Crystal  Space group  Case  experiment  Theory  Remark  Result
In2PCl  P-6m2  -  -  rev-vdW-DF2  -  volume 33.9 Å³/atom
OsP2  #58  on the lattice of OsAs2  -  PBE  doubtful  mean electronic relative permittivity 20.99
Sr2ZrSnO6  #87  +2% biaxial strain in the (110) plane, other dimensions held  -  rigid-ion Morse (force field)  -  energy relative to the unstrained cell 13.01 meV/atom; mean in-plane stress, positive in tension 7.123 GPa
Hg2PCl  #160  -  -  SevenNet-l3i5 (machine-learned potential)  -  shear modulus (Hill average) 6.76 GPa; Young's modulus (Hill average) 18.34 GPa; elastic constant C11 56.01 GPa; elastic constant C12 30.41 GPa; elastic constant C13 9.06 GPa; elastic constant C33 19.41 GPa
InGa3SeS3  #156  -  -  rSCAN  -  hole mass (harmonic mean over directions) 0.381 m_e
NiFe9  #187  -  -  EAM (force field)  without LO-TO splitting  highest zone-center phonon frequency 263 cm-1
NiSi  #194  started as NiAs type  NiSi (Pnma): volume 12.15 Å³/atom (diffraction)  vdW-DF2  -  volume 14.0 Å³/atom
WMo3Se8  Pmm2  +1.5% biaxial strain in the (010) plane, other dimensions held  -  GFN1-xTB (tight binding)  doubtful: it relaxed to a cell whose proportions differ from the given one's by over 8%  mean electron effective mass 0.99 m_e
TaNbC  #156  +1.5% biaxial strain in the (10-10) plane  -  r2SCAN  -  energy relative to the unstrained cell 8.659 meV/atom; mean in-plane stress, positive in tension 6.654 GPa
NiCu2  Immm  -  -  r2SCAN  -  calculated band gap 0.00 eV
AlInN2  Cm  +0.75% biaxial strain in the (001) plane  -  PBEsol  doubtful  static dielectric constant 11.1
Hf3ZrO8  #38  on the lattice of Hf3TiO8  -  HSE06  -  calculated band gap 6.18 eV
LiZnC12  #191  -  -  GFN1-xTB (tight binding)  -  volume 11.4 Å³/atom
HfTiGe2Si2  #5  +0.8% uniaxial strain along [001]  -  SevenNet-0 (machine-learned potential)  -  volume 16.1 Å³/atom
WNbS3Se  -  2D sheet, +1.5% uniaxial strain in its plane, at right angles to a shortest lattice vector  -  PBE  -  density of states within about 0.2 eV of the Fermi level 0.510 states/eV per atom; energy relative to the unstrained cell 2.097 meV/atom; uniaxial stress, positive in tension 1.597 N/m
PbNdZnTaO6  F-43m  at 15 GPa  -  MACE-MPA-0 (machine-learned potential)  -  volume 12.2 Å³/atom
PdPtSbBi  #156  -  -  PET-MAD-S 1.6 (machine-learned potential)  -  volume 21.9 Å³/atom
AuNi3  #47  -  -  PBEsol  -  volume 12.1 Å³/atom
HfTi3O8  #21  at 16 GPa  -  PBEsol  -  lattice constant a 5.358 Å; lattice constant b 9.276 Å; lattice constant c 5.369 Å; density 5.602 g/cm³; mean distance to the nearest neighbour 1.904 Å; shortest distance from O to its first shell of neighbours 1.874 Å
cubic PbTiO3  -  started as Pm-3m  -  PBEsol  -  energy relative to the P4mm structure 15.96 meV/atom
LaNiO3  #221  at 2 GPa  -  PBE  -  density of states within about 0.2 eV of the Fermi level 0.261 states/eV per atom
YSc2AlN4  #139  -  -  PBEsol  -  density 4.757 g/cm³; mean distance to the nearest neighbour 2.140 Å; lattice constant a 4.565 Å; lattice constant c 8.770 Å; mean distance from the Al site to its 6 nearest neighbours 2.196 Å
KBiF4  Cmmm  on the lattice of AgBiF4  -  HSEsol  -  calculated band gap 4.40 eV
LaGaO3  Imma  +0.75% uniaxial strain along [001]  unstrained LaGaO3 (Pnma): band gap 4.4 eV  PBE  -  calculated smallest direct gap 3.266 eV
Si4CGe3  #38  +0.8% uniaxial strain along [010]  -  PBEsol  -  energy relative to the unstrained cell 0.587 meV/atom; uniaxial stress, positive in tension 1.272 GPa
Ca2AuAs  #225  +1.5% biaxial strain in the (110) plane  -  PBE  without LO-TO splitting  highest zone-center phonon frequency 190 cm-1
CdHgCl4  -  2D sheet  -  PBE  -  electron affinity 5.05 eV
PbFe2O4  #40  -  -  PBE  not the ground state  net magnetic moment 1.43 μB/atom
CuPt-ordered In2PAs  #160  -  -  SevenNet-l3i5 (machine-learned potential)  -  formation energy -0.23 eV/atom
CrOBr  -  2D sheet, -1.5% biaxial strain in its plane  -  r2SCAN  -  net magnetic moment 1.00 μB/atom
KAsF6  #148  -  KAsF6 (R-3m): volume 14.11 Å³/atom (diffraction)  CHGNet 0.3.0 (machine-learned potential)  -  volume 17.5 Å³/atom
CrNbS4  #187  at 4 GPa  -  revPBE+SOC  doubtful  density of states within about 0.2 eV of the Fermi level 0.468 states/eV per atom